First-principles data

r²SCAN run on TaLaBa2O6 (R-3), Pt at the Ta position (Pt_{Ta}), 1/4 substitution finished: computed maximum gap around the Fermi energy = 2.996 eV, computed E_LUMO − E_HOMO = 0.000 eV
DD-RSH-CAM run on HAlSO5 (C2/c), Ge substituting for Al, 1 in 4 (remark: doubtful) finished: computed maximum gap around the Fermi energy = 3.962 eV
DD-RSH-CAM run on AlSr2O3H (I4mm), Ga at the Al position (Ga_{Al}), 1/9 substitution finished: computed maximum gap around the Fermi energy = 6.936 eV, computed E_LUMO − E_HOMO = 6.936 eV
HSE06 run on SnGe2STe2 (P3m1) finished: computed maximum gap around the Fermi energy = 0.792 eV, computed E_LUMO − E_HOMO = 0.792 eV
evGW0@PBEsol run on Cu3PS4 (I-42m) finished: computed maximum gap around the Fermi energy = 1.797 eV, computed E_LUMO − E_HOMO = 1.797 eV
AK13 run on rutile SnO2 (P42/mnm) finished: computed maximum gap around the Fermi energy = 2.088 eV, computed E_LUMO − E_HOMO = 2.088 eV; vs experimental value: band gap = 3.5 eV (approximate)
SOGGA11-X run on M-TaYO4, Ba at the Y position (Ba_{Y}), 1/4 substitution (remark: doubtful) finished: computed maximum gap around the Fermi energy = 3.760 eV; vs experimental value: undoped TaYO4 (C2/c): optical gap = 5.0 eV (single crystal, absorption edge from Tauc plots of polarized transmittance)
r2SCAN0 run on GaPO2S2 (P1), I at the S position (I_{S}) (site 1 of 2), 1/12 substitution (remark: doubtful) finished: computed maximum gap around the Fermi energy = 2.574 eV